formula; space group; system; method; remark; result; lab value
SrZrSe3; No. 62; +0.5% uniaxial strain along [001]; HSE; -; calculated minimum direct band gap 0.898 eV; -
MnFeNi4Ga2; No. 123; +2% uniaxial strain along [001]; r²SCAN; -; "DOS near E_F (about ±0.2 eV) 0.370 states/eV per atom; spin polarization ratio near the Fermi energy -4.31 %; largest atomic spin magnetic moment 3.732 Bohr magnetons; E_strained − E_unstrained 1.019 meV atom⁻¹; uniaxial stress (tension positive) 1.389 GPa"; -
Na2InBiI6; No. 146; +1% biaxial strain in the (0001) plane, other dimensions held; DFT-LDA; -; calculated band gap E_g 1.72 eV; -
TiSe2; No. 136; -; DFT-LDA; -; DOS near E_F (about ±0.2 eV) 0.232 states/eV per atom; -
SrCu2GeO4; No. 154; -; MS0; -; electron band mass 0.56 m₀; -
CH3F; P21/c; -; HSE06+D3; -; calculated minimum direct band gap 9.046 eV; -
Y3PdZn2Al3; No. 189; -; GGA-PBEsol; -; formation energy -0.64 eV per atom; -
Zr2N2Te; No. 71; +3% biaxial strain in the (001) plane; SOGGA11; -; calculated minimum direct band gap 0.385 eV; -
C22H14N2; No. 14; at 1.5 GPa; HSE06+D3(BJ); -; volume 8.4 Å³/atom; C22H14N2 (P21/c) at ambient pressure: volume = 9.59 Å³/atom (293 K, diffraction)
Zn3Al4Ga; No. 166; +1.2% shear strain between [1-100] and [11-20]; HSE; -; DOS near E_F (about ±0.2 eV) 0.266 states/eV per atom; -
MgTiBr6; R-3; -; HISS; doubtful; electron band mass 2.45 m₀; -
C9H10N2; P21; -; r2SCAN+D3(BJ); -; calculated minimum direct band gap 4.344 eV; -
SmAgTe2; R-3m; -; rMS-RPBEl; doubtful: it includes the strain energy of another functional's geometry; formation energy -0.78 eV per atom; -
HP1-SiS2; -; +2.4% shear strain between [010] and [100]; PET-OMat-S+D3(BJ) (machine-learned potential); -; "E_strained − E_unstrained 0.428 meV atom⁻¹; shear stress τ 0.256 GPa"; -
V4Mo; No. 166; -; GGA-PBEsol; -; DOS near E_F (about ±0.2 eV) 1.352 states/eV per atom; -
Ta5W3; No. 229; -; optB86b-vdW; -; volume 17.1 Å³/atom; -
InAl3Te4; P63mc; -; HSE06+D3(BJ); -; calculated band gap E_g 1.39 eV; -
NbMoSe5; No. 11; -; rev-vdW-DF2; -; DOS near E_F (about ±0.4 eV) 0.277 states/eV per atom; -
SrAl2SnO6; No. 155; -; GGA-PBEsol; -; electron band mass 0.26 m₀; -
LiSr2AgO4; No. 123; -; vdW-DF2; -; Debye characteristic temperature from elastic data 378.8 K; -
Hf2Pt2SSe7; P3m1; -; HSE; doubtful; calculated minimum direct band gap 1.119 eV; -
TiVO4; No. 26; -0.75% biaxial strain in the (001) plane; GGA-PBEsol; -; total magnetic moment per atom 0.17 Bohr magnetons per atom; -
Cu2HgPbSe2Te2; No. 5; -3% uniaxial strain along [001]; PET-MAD-S 1.6 (machine-learned potential); -; volume 28.2 Å³/atom; -
ordered Cd0.2Mg0.8O; No. 139; -; SevenNet-0 (machine-learned potential); -; volume 10.7 Å³/atom; -
Mg3Zn3S5Se; No. 1; -1.2% uniaxial strain along [100]; GGA-PBEsol; -; volume 21.3 Å³/atom; -
Ge2Sn4Se5Te; No. 156; -; PET-OMAD-S (machine-learned potential); -; volume 25.5 Å³/atom; -
HfOS; No. 198; +1.5% uniaxial strain along [001]; GGA-PBEsol; -; "E_strained − E_unstrained 1.559 meV atom⁻¹; uniaxial stress (tension positive) 2.267 GPa"; -
Pd3S; No. 63; -; MACE-MPA-0 (machine-learned potential); -; volume 16.0 Å³/atom; -
Cs2AgAuS2; No. 40; -; optB86b-vdW; doubtful: it includes the strain energy of another functional's geometry; formation energy -0.74 eV per atom; -
AgCd2InS4; No. 8; -; r²SCAN; -; volume 25.1 Å³/atom; -
InBiTa2O8; No. 82; -; HSE; -; volume 12.4 Å³/atom; -
CdGePAs; Pc; -; PET-OMAD-S (machine-learned potential); -; bulk modulus 65 GPa; -